{"compound": "monoclinic ordered Ta1.5Nb0.5O5", "space_group": "Cm", "system": "-0.8% biaxial strain in the (001) plane", "method": "evGW@r2SCAN", "computed lowest direct bandgap [eV]": 4.072}
{"compound": "tetragonal Pb4CdS3Se2", "space_group": "I4/mmm", "system": "+1.2% uniaxial strain along [001]", "method": "evGW0@r2SCAN", "computed lowest direct bandgap [eV]": 1.118}
{"compound": "triclinic C6H28N6S6Ge2", "space_group": "P-1", "system": "on the lattice of C6H28N6S6Sn2", "method": "PBEsol", "computed lowest direct bandgap [eV]": 2.590}
{"compound": "orthorhombic ZnGaF5", "space_group": "Immm", "system": "+3% uniaxial strain along [100], other dimensions held", "method": "PBEsol+D3(BJ)", "computed lowest direct bandgap [eV]": 3.943}
{"compound": "Ga5PAs2Sb2", "space_group": "I-4m2", "method": "WC", "remark": "doubtful: the gap is so narrow that the bands may be crossed or inverted", "computed lowest direct bandgap [eV]": 0.074}
{"compound": "cubic Ba2SnTiO6", "space_group": "Fm-3m", "system": "-4.5% uniaxial strain along [110]", "method": "QSGW", "computed lowest direct bandgap [eV]": 5.755}
{"compound": "monoclinic Pb2MgZnSe4", "space_group": "Pm", "system": "on the lattice of Pb2CdZnSe4", "method": "PBEsol", "computed lowest direct bandgap [eV]": 1.762}
{"compound": "rhombohedral MgCN2", "space_group": "R-3m", "system": "-3% uniaxial strain along [0001], other dimensions held", "method": "B3LYP", "computed lowest direct bandgap [eV]": 6.239}
{"compound": "orthorhombic InGa4P3Sb2", "space_group": "Imm2", "system": "+0.8% uniaxial strain along [001]", "method": "HSE06", "computed lowest direct bandgap [eV]": 0.753, "strain-induced change in total energy [meV/atom]": 0.362, "σ_uniaxial (tensile > 0) [GPa]": 0.643}
{"compound": "trigonal PbBi2O6", "space_group": "P-31m", "method": "HSE06", "computed lowest direct bandgap [eV]": 1.788}
{"compound": "LuCuO3", "space_group": "Pbcm", "system": "+2.25% shear strain between [010] and [001]", "method": "r2SCAN", "computed lowest direct bandgap [eV]": 1.233}
{"compound": "triclinic C30H12O4", "space_group": "P-1", "system": "at 4 GPa", "expt.": "C30H12O4 (P-1): optical gap 2.2 eV (film, UV-vis absorption onset)", "method": "HLE17", "computed lowest direct bandgap [eV]": 1.479}
{"compound": "orthorhombic PbTi2SnO6", "space_group": "Amm2", "system": "-0.5% uniaxial strain along [100]", "method": "DD-r2SCANH", "computed lowest direct bandgap [eV]": 2.915}
{"compound": "monoclinic ZnInGeN3", "space_group": "Cc", "method": "r2SCAN+rVV10", "computed lowest direct bandgap [eV]": 1.338}
{"compound": "inverse perovskite Ca3SnO", "system": "at 0.5 GPa", "method": "HSE06", "computed lowest direct bandgap [eV]": 0.437}
{"compound": "monoclinic GaAlBAs3", "space_group": "Cm", "method": "WC", "computed lowest direct bandgap [eV]": 0.923}
{"compound": "monoclinic Cd2SnSe3S", "space_group": "Cm", "method": "B3PW91", "computed lowest direct bandgap [eV]": 2.433}
{"compound": "trigonal ZrSn2S6", "space_group": "P-3m1", "method": "r2SCAN+D3(BJ)", "computed lowest direct bandgap [eV]": 1.903}
{"compound": "SiO2", "space_group": "P212121", "system": "+2% biaxial strain in the (010) plane", "expt.": "unstrained SiO2 (P42/mnm): optical gap 8.75 eV (single crystal, 290 K, optical absorption threshold)", "method": "HSE06", "computed lowest direct bandgap [eV]": 7.435}
{"compound": "orthorhombic SnBrI", "space_group": "Pnma", "system": "+1.5% biaxial strain in the (001) plane, other dimensions held", "method": "rVV10", "computed lowest direct bandgap [eV]": 2.237}
{"compound": "monoclinic Ga2NP", "space_group": "Cm", "method": "HSE03", "computed lowest direct bandgap [eV]": 0.677}
{"compound": "tetragonal ordered Sn0.125Ge0.125Si0.75", "space_group": "I-4", "method": "CAM-B3LYP", "computed lowest direct bandgap [eV]": 3.682}
{"compound": "rhombohedral MgCd3S2Se2", "space_group": "R3m", "system": "+1% biaxial strain in the (0001) plane", "method": "rMGGAC", "computed lowest direct bandgap [eV]": 1.571}
{"compound": "monoclinic WO3", "space_group": "P2_1/c", "expt.": "smallest direct gap 3.5 eV (direct optical gap, photoelectrochemical)", "method": "DD-RSH-CAM+SOC", "computed lowest direct bandgap [eV]": 3.342}